Calculations on Heusler Pd₂MnAl with r2SCAN yield a cell volume per atom of 15 Å^3/atom.
With r2SCAN+D4, we obtain for monoclinic Cd(C₅H₃O₂N₂)(N₃) (space group P2₁/c) a total magnetic moment per atom of 0.0 μB/atom.
With r2SCAN, we obtain for the (010) surface of α'-Sr2SiO4 (space group Pnma) an E_surf of 0.9 J/m².
With DD-RSH-CAM with spin-orbit coupling, we obtain for Pb4Zr3TiO12 (space group I4mm) a computed E_gap of 3.5 eV.
As measured, CrTaO4 (alloy, P42/mnm) has a shear modulus of 107 GPa and a Young's modulus of 268 GPa. With r2SCAN, we obtain for tetragonal chromium tantalate (CrTaO₄) (space group I4₁md) a shear modulus of 115 GPa and a Young modulus of 296 GPa.
With rev-vdW-DF2, we obtain for GaAlN2 (space group Pna21) a D_calc of 4.67 g/cm^3 and an energy relative to the most stable decomposition products of 3 meV per atom.
With r2SCAN+rVV10, we obtain for monoclinic Cs₃Nb₂S₁₁ (space group P2₁/c) a formation energy per atom of -1.0 eV atom⁻¹.
With Boltzmann equation in r2SCAN+rVV10, with Zn's mass set to 112.4, we obtain for tetragonal MgZnTe₂ (space group P-4m2) (temperature: 300, mass of: Zn, mass: 112.4) an off-diagonal share of the phonon thermal conductivity at room temperature from r2SCAN Boltzmann transport with one atomic species assigned a different mass of 1.00 %, a four-phonon contribution to the total scattering rate of heat-carrying phonons at room temperature with one element's mass modified (BTE, r2SCAN) of 20.0 %, a mean free path Λ50 at which the normalized cumulative κ_lat reaches 0.5 (r²SCAN BTE, one element's mass modified, T = 300 K) of 93.1 nm, a κL along a at room temperature (BTE, r2SCAN, one element's mass modified) of 8.64 W/mK, a r2SCAN lattice thermal conductivity κ_lat in the b direction at room temperature from the Boltzmann transport equation with one element's mass altered of 8.64 W/mK and a phonon thermal conductivity in the c direction at room temperature from the BTE with r2SCAN force constants and one element assigned a different mass of 7.00 W/mK.
Calculations on Ti4MoTe4 (space group I4/m) (wavelength: 633, thickness: 10) with PBEsol yield a yellowness (b*) of 3, a metric chroma (C*) of 5, a solar absorptance of a flat surface of 48 %, a daylight transmittance at a film thickness of 10 nm of 30 %, a width of the photon-energy interval showing hyperbolic behaviour of 0.00 eV and a polarised reflectance contrast ΔR at 633 nm of 6 points.
With Eliashberg theory (on r2SCAN's linear response, with PBEsol's spin-orbit correction), we obtain for tetragonal Ta₂Te (space group P4/nmm) a Sommerfeld coefficient γ (r2SCAN, SOC-corrected where applicable) of 11.59 mJ/(mol K²), a r2SCAN superconducting critical temperature from the anisotropic Eliashberg equations with any spin–orbit coupling (SOC) correction applied of 6.3 K, an electron-phonon coupling constant of 0.88, a superconducting Tc within the isotropic approximation to Eliashberg theory of 6.1 K, a relative spread of the superconducting gap over the Fermi surface (r2SCAN, with any SOC correction) of 27 % and a clean-limit London penetration depth (r2SCAN, with any spin-orbit correction) of 123 nm.
With HSE06, we obtain for orthorhombic Na₂UTeO₇ (space group Ama2) a computed E_gap of 3.9 eV.
Calculations on double perovskite LiLa₂TaO₆ with r2SCAN yield a total magnetic moment per atom of 0.0 μB/atom.